Benchmark for NH4BF4 (Pnma)

Volume
- calculated, r2SCAN+rVV10: 8.43 Å³/atom
- calculated, r2SCAN: 8.76 Å³/atom
- measured: 9.38 Å³/atom (diffraction)
- measured: 9.42 Å³/atom (140 K, diffraction)

Bulk modulus
- calculated, r2SCAN+rVV10: 25.2 GPa
- measured: 15.7 GPa

Density
- calculated, r2SCAN+rVV10: 2.06 g/cm³
- calculated, r2SCAN: 1.99 g/cm³
- measured: 1.871 g/cm³ (orthorhombic, 288 K)
- measured: 1.851 g/cm³ (290.15 K)
- measured: 1.85 g/cm³